Computed values

With r2SCAN+D4, we obtain for 2H-TaS2 (P63/mmc) (no spin) a heat of formation of -1.2 eV per atom. Experimentally, TaS2 (P63/mmc) has a formation enthalpy of -354 kJ/mol, or -1.223 eV/atom (powder, Kubaschewski's thermochemical tables).

Calculations on miassite (Rh17S15) with revTPSS yield a heat of formation of -0.4 eV per atom.

With r2SCAN+rVV10, we obtain for BaZr4S8 (R-3m) a net magnetization of 0.0 μ_B/atom.

Calculations on Th3Pt3Sb4 (I-43d, cubic) with r²SCAN yield a density of 11.99 g cm⁻³, an energy above the lowest-energy combination of other phases of -219 meV per atom and a cohesive energy Ec of 5.78 eV per atom.

Calculations on Ag3SiTe4 (I-42m, tetragonal) with r2SCAN+rVV10 yield a heat of formation of 0.0 eV per atom.

Calculations on Sr2TmInSe5 (Cmc2_1, orthorhombic) with r2SCAN+rVV10 yield a density of 5.82 g cm⁻³ and an energy above the lowest-energy combination of other phases of 10 meV per atom.

With r²SCAN, we obtain for the (221) surface of Hf6Zr3O (Cmc21) an E_surf of 2.0 J/m2.

Calculations on Fe5Pt4 (I4/mmm, tetragonal) with r²SCAN yield a density of 14.23 g cm⁻³, an energy above the lowest-energy combination of other phases of 17 meV per atom, a cohesive energy Ec of 5.41 eV per atom and a N(EF) of 0.57 per eV per atom.